| Compound | Space group | measured | Functional | Remark | Volume [Å³ per atom] |
|---|---|---|---|---|---|
| bcc Li | - | volume 21.05 Å³/atom (20 K, diffraction) | r²SCAN+D4 | - | 21 |
| L12 AlNi3 | - | - | PBEsol, at 300 K with vibrations, on the crystal relaxed again in that | - | 11 |
| m-ZrO2 | - | volume 11.74 Å³/atom (diffraction) | r²SCAN+D3 | - | 12 |
| C15 YFe2 | Fd-3m | - | BEEF-vdW | - | 17 |
| α-ZrSi | Pnma | volume 17.41 Å³/atom (diffraction) | PET-MAD (a learned potential that was trained on r²SCAN), at its own relaxed structure and not DFT's | - | 18 |
| chalcopyrite ZnGeP2 | - | volume 20.05 Å³/atom (diffraction) | r²SCAN+D3 | - | 20 |
| MnCsBr3 | P63/mmc | volume 32.76 Å³/atom (diffraction) | AM05 | - | 33 |
| CaCu5-type Ni5La | P6/mmm | volume 14.42 Å³/atom (diffraction) | vdW-DF-cx | - | 14 |
| Ni3Sn-type LaAl3 | P63/mmc | - | r²SCANh | - | 22 |
| CeSi | Pnma | volume 24.42 Å³/atom (diffraction) | PBE | - | 23 |
| CdK3B5O10 | P21/c | volume 13.75 Å³/atom (296 K, diffraction) | vdW-DF-cx | - | 14 |
| Mg3(BO3)2 | Pnnm | volume 9.29 Å³/atom (diffraction) | r2SCAN | - | 9 |
| 1T-HfTe2 | - | - | revPBE+D3 | - | 28 |
| Fe2YbO4 | R-3m | volume 12.33 Å³/atom (diffraction) | revPBE+D3 | D3 may have made this false | 12 |
| orthorhombic MnEuO3 | - | volume 11.67 Å³/atom (diffraction) | PBE+D3 | - | 11 |
| cubic CoSe2 | Pa-3 | volume 16.76 Å³/atom (diffraction) | rev-vdW-DF2 | - | 16 |
| L12-ordered IrMn3 | - | - | RPBE | - | 13 |
| USi2 | I41/amd | volume 18.14 Å³/atom (diffraction) | PBEsol | - | 17 |
| KInTe2O6 | Pnma | volume 16.01 Å³/atom (298 K, diffraction) | HSE06 | - | 17 |
| chalcopyrite SnZnAs2 | - | volume 25.04 Å³/atom (diffraction) | revPBE | - | 27 |
| Fe5Tb3O12 | Ia-3d | volume 12.02 Å³/atom (diffraction) | AM05 | - | 12 |
| RbTi2P3O12 | R-3c | volume 12.97 Å³/atom (295 K, diffraction) | r²SCAN+D3 | - | 13 |
| layered perovskite Ti2Nd2O7 | - | volume 12.26 Å³/atom (293 K, diffraction) | PBE+D3 | - | 12 |
| Ti5Si3 | P63/mcm | volume 15.57 Å³/atom (diffraction) | PBE0 | - | 15 |